PET-OMat-S (machine-learned potential) predicts that Ga5Al5C6As2 (No. 156) (+1% (0001) biaxial strain) has a volume of 14.5 Å3/atom.
GGA-PBE predicts that GaAlN2 (No. 156) (under biaxial strain of -2.4% in the (11-20) plane, other dimensions fixed) has a ΔE vs. the undeformed cell of 18.59 meV atom⁻¹ and an avg. in-plane stress (+ = tension) of -11.57 GPa.
MACE-MPA-0 (machine-learned potential) predicts that WSiC2 (No. 115) has a bulk modulus B_0 of 199 GPa.
MACE-MPA-0 (machine-learned potential) predicts that Sr2ScNbO6 (Pmm2) has a volume of 13.9 Å3/atom.
PBE0 predicts that cubic GeTe (Fm-3m) (remark: doubtful: the step to a band edge, which was taken from another method's bands, may not hold here) has a calculated lowest direct band-gap energy E_dir of 1.012 eV.
rigid-ion Morse (force field) gives SnSiO4 (No. 3) (uniaxial strain ∥ [100]: +1.5%) a ΔE vs. the undeformed cell of 0.613 meV atom⁻¹ and a uniaxial stress (tension positive) of 0.906 GPa.
DFT-LDA predicts that cubic cadmium(II) telluride (under 1 GPa) has an average electron effective mass of 0.06 m₀. Experiment gives CdTe (F-43m) at ambient pressure an electron mass of 0.11 m_e (density-of-states).
HSE06@PBE gives K2TaNbO6 (No. 160) a calculated bandgap energy of 3.85 eV. In the lab, KTa0.5Nb0.5O3 (alloy) shows a band gap of 3.6 eV.
GFN1-xTB (tight binding) gives titanium(IV) oxide (anatase) a calculated lowest direct band-gap energy E_dir of 1.776 eV. Experimentally, it has a smallest direct gap of 3.98 eV (anatase, experiment quoted from earlier work).
SevenNet-0 (machine-learned potential) gives MgNiFe4O8 (R3m) (remark: not the ground state) a volume of 11.1 Å3/atom.
SevenNet-0 (machine-learned potential) gives VNbO4 (No. 60) (remark: without LO-TO splitting) a highest optical phonon frequency at Γ of 737 cm-1.
GGA-PBE predicts that GaTaO4 (gallium orthotantalate) (No. 152) has a calculated bandgap energy of 4.71 eV. Experiment gives GaTaO4 (P2/c) a band gap of 4.61 eV (powder, diffuse reflectance).